Calculated properties

* Ni3Cu3Sn2 (R-3m): DFT (PBE) atomic volume 13.8 Å³/atom
* TiYO3 (P3m1): DFT (PBE) atomic volume 12.1 Å³/atom [expt.: TiYO3 (Pnma): volume = 11.55 Å³/atom (293 K, diffraction)]
* Fe3Co4Pt (Cmmm), +2.4% uniaxial strain along [001]: MACE-MPA-0 (machine-learned potential) atomic volume 12.3 Å³/atom
* Ba2HfO4 (I4/mmm): vdW-DF atomic volume 17.7 Å³/atom